compound; symmetry; case; theory; remark; result; experimental value
rutile SnO2(001) slab; P4_2/mnm; 8.0 Å thick film; HSE06@PBE; -; computed band gap 2.18 eV; bulk SnO2 (P42/mnm): band gap = 3.3 eV (powder, diffuse-reflectance absorption edge)
Si5Ge3Sn2; R3m; -; PET-OMat-S (machine-learned potential); -; "C44 34.69 GPa; ν (Hill average) 0.240; empirically estimated Vickers hardness 5.816 GPa"; -
MoS2; -; neutral S-on-Mo antisite in a sheet, under +1.5% of biaxial strain in its plane, 36-atom cell; LDA; -; "geometric thickness (center to center of the outermost atoms) 3.092 Å; average nearest-neighbor outward relaxation at the defect site 0.064 Å; largest displacement of a host atom 0.106 Å"; -
alpha-PtO2; P-3m1; sheet, 2 layers; LDA; -; conduction band minimum below the vacuum level 5.64 eV; -
Ag2Cu3Al5; C2/m; -; PBEsol; -; "lattice parameter along the a axis 12.15 Å; unit-cell parameter b 4.134 Å; cell length c 7.242 Å; mass density 5.982 g/cm3; average distance from each atom to its closest neighbor 2.493 Å; angle between the a and c axes of the conventional cell 124.3 degrees"; -
CuO(101) slab; P4_2/mmc; 7.5 Å thick film; PET-OMat-S (machine-learned potential); -; γ_surf 0.67 J/m²; -
MnS(001) slab; Fm-3m; 7.4 Å thick film; LDA; not the ground state; "average DOS within approximately ±0.2 eV of the Fermi level 0.923 states/eV per atom; spin polarisation in the vicinity of the Fermi level -24.24 %; maximum local spin moment 3.578 μ_B"; -
Hg2GeSe4; C2; -; HSE06+D3(BJ); -; computed band gap 1.19 eV; Hg2GeSe4 (I-4): band gap = 1.17 eV (powder, UV-vis diffuse reflectance)
K4ZnP2(11-20) slab; R-3m; 8.5 Å thick film; HSE06; -; computed band gap 0.79 eV; -
MgCu4Sn; F-43m; neutral Cu vacancy, 24-atom cell; PBEsol; -; average DOS within approximately ±0.4 eV of the Fermi level 0.292 states/eV per atom; -
B1 PbSe(110) slab; -; 8.7 Å thick film; PBEsol; -; conduction band minimum below the vacuum level 3.73 eV; PbSe (Fm-3m): electron affinity = 4.2 eV
HfTiO4; P21212; Ta substituting for Hf, 1 in 4; r²SCAN; doubtful: two programs disagree under PBEsol; substitutional energy 2.52 eV; -
CrB4; Immm; -; LDA; -; cell volume per atom 7.1 Å^3/atom; volume = 7.45 Å³/atom (diffraction)
GaAlNAs(11-20) slab; R3m; 3.5 Å thick film; PBEsol; -; γ_surf 0.27 J/m²; -
TiSn3O8; P3m1; -; PBEsol; -; ΔE_f -1.68 eV atom⁻¹; -
Y2Sc3N5(100) slab; C2/m; 9.5 Å thick film; LDA; doubtful: it includes the strain energy of another functional's geometry; γ_surf 3.23 J/m²; -
HfNbO4; P-4m2; tantalum atom occupying a hafnium lattice site (TaHf), 1 of 4 replaced; LDA; doubtful; average DOS within approximately ±0.4 eV of the Fermi level 0.626 states/eV per atom; -
HfZr3S8; C222; -; PET-OMAD-S (machine-learned potential); -; cell volume per atom 22.7 Å^3/atom; -
anti-NiAs-type NbN(10-10) slab; -; 10.2 Å thick film; PBEsol; -; average DOS within approximately ±0.2 eV of the Fermi level 0.504 states/eV per atom; -
wurtzite BeO; P63mc; under +2.4% of biaxial strain in the (0001) plane; revPBE+D3(BJ); -; "computed largest energy gap near the Fermi level 6.933 eV; computed energy gap between occupied and unoccupied states 6.933 eV"; unstrained BeO (wurtzite, P63mc): band gap = 10.6 eV
BaSr3Sn4O12; Im-3m; -; PBEsol; -; cell volume per atom 13.6 Å^3/atom; -
InAuNiSn(11-20) slab; P3m1; 8.4 Å thick film; PBE; -; computed band gap 0.00 eV; -
BSb; -; neutral B vacancy in a sheet, 32-atom cell; PBEsol; doubtful: the moment doesn't fit the electron count, so bands are partly filled on this k-mesh; "computed largest energy gap near the Fermi level 0.424 eV; computed energy gap between occupied and unoccupied states 0.000 eV"; -
3R-CaSi2; R-3m; (11-20) surface, 5.7 Å film; r²SCAN; -; work function φ 2.60 eV; -
In2GeSiO7; Cm; fluorine atom occupying an oxygen lattice site (FO) (site 4 of 5), 1 of 21 replaced; PBEsol; -; "computed largest energy gap near the Fermi level 2.120 eV; computed energy gap between occupied and unoccupied states 0.000 eV"; -
YSc5N6; C2/m; (100) surface, 20.6 Å film; r²SCAN; -; ionisation energy 3.97 eV; -
HfZr2Se6; R-3; atomically thin sheet, 3 ML; r2SCAN+D3(BJ); -; "average distance from each atom to its closest neighbor 2.673 Å; geometric thickness (center to center of the outermost atoms) 15.47 Å; mean interlayer distance 6.173 Å"; -
Al2PAs; P3m1; Ge substituting for Al (next to 3 As and 1 P), 1 in 18; MACE-MPA-0 (machine-learned potential); -; substitutional energy 0.84 eV; -
Fe3Co2(0001) slab; R-3m; 4.1 Å thick film; PBE; -; γ_surf 2.51 J/m²; -
Ti2HgSn; Pmmm; -; PBEsol; -; "average DOS within approximately ±0.2 eV of the Fermi level 0.780 states/eV per atom; ⟨v_F⟩ 3.146 10⁵ m/s"; -
InGaAl4P6; C222; -; HSE06; -; computed band gap 2.29 eV; -
Ga4AlB3N8; Pmm2; Si substituting for Ga (site 2 of 3), 1 in 8; PET-OMat-S (machine-learned potential); -; substitutional energy -1.42 eV; -